| Compound | Symmetry | System | Theory | Remark | Result | observed |
|---|---|---|---|---|---|---|
| Na6VWO8 | P2 | - | HSE06 hybrid DFT | - | net magnetic moment μ 0.1 Bohr magnetons per atom | - |
| rock-salt titanium carbide | Fm$\bar{3}$m, no. 225 | - | DFT (PBEsol) | - | single-crystal elastic constant C44 174.4 GPa; ν$_{H}$ 0.211; polycrystalline longitudinal sound velocity 10.19 km/s; transverse acoustic velocity v$_{T}$ in polycrystalline form 6.162 km/s; Debye temperature from elastic wave velocities 944.3 K | C44 178 GPa (halite, single crystal), Poisson's ratio 0.19 (bulk value), longitudinal speed of sound 10.12 km/s (ceramic, ultrasonic pulse-echo), transverse speed of sound 6.1 km/s (ceramic, 96% dense, pulse-echo ultrasonic), Debye temperature 845 K (calorimetric) |
| trigonal ZnCdSSe | P3m1, no. 156 | - | DFT-LDA | - | electron effective mass m* 0.10 m_e | - |
| Nb6PtPd | P4/mmm | -1% biaxial strain in the (110) plane | DFT (PBE) | - | calculated E$_{gap}$ 0.0 eV | - |
| cubic Ga$_{4}$Sb$_{3}$P | P$\bar{4}$3m, no. 215 | - | PW91 | doubtful | average DOS within approximately ±0.2 eV of the Fermi level 0.019 states/eV per atom | - |
| orthorhombic FeSe (iron selenide) | Cmme, no. 67 | biaxially strained by +2.4% in the (001) plane, cell otherwise fixed | rev-vdW-DF2 | - | calculated E$_{gap}$ 0.0 eV | - |
| rhombohedral GaAlCO | R3m, no. 160 | external pressure of 10 GPa | MACE-MPA-0 (machine-learned potential) | - | lowest zone-center optical phonon frequency (negative if imaginary) 127.5 1/cm | - |
| tetragonal Co$_{3}$Pd$_{2}$ | I4/mmm, no. 139 | - | EAM (force field) | - | single-crystal elastic constant C44 94.49 GPa | - |
| GaAlN2 | P3m1 | at 0.5 GPa | r2SCAN+D3(BJ) | - | atomic volume 11 A^3/atom | - |
| SnO$_{2}$ (tin dioxide) | - | two-dimensional crystal, in-plane uniaxial ε = -1%, ⊥ shortest lattice translation | HSE06 hybrid DFT | - | calculated E$_{gap}$ 4.5 eV | - |
| monoclinic NbVS$_{4}$ | P2/m, no. 10 | - | DFT (PBEsol) | - | atomic volume 17 A^3/atom | - |
| NiAs-type MoN | P63/mmc | - | r2SCAN meta-GGA | - | atomic volume 10 A^3/atom | MoN (P63mc): volume 10.01 Å³/atom (diffraction) |
| Sc4S3Se3 | - | sheet | HSE06 hybrid DFT | - | conduction band minimum below the vacuum level 4.6 eV | - |
| hexagonal Sn$_{2}$Zn$_{3}$Pt$_{3}$ | P$\bar{6}$m2, no. 187 | (0001)-plane biaxial strain: +3% | DFT (PBE) | doubtful | average DOS within approximately ±0.2 eV of the Fermi level 0.400 states/eV per atom | - |
| trigonal VPbNAs | P3m1, no. 156 | - | PET-OMat-S (machine-learned potential) | - | bulk modulus B 79 GPa | - |
| rhombohedral HgCdSSe | R3m, no. 160 | +0.8% axial strain in the [0001] direction | DFT-LDA | - | energy relative to the unstrained structure 0.346 meV atom⁻¹; uniaxial stress (+ tensile, − compressive) 0.532 GPa | - |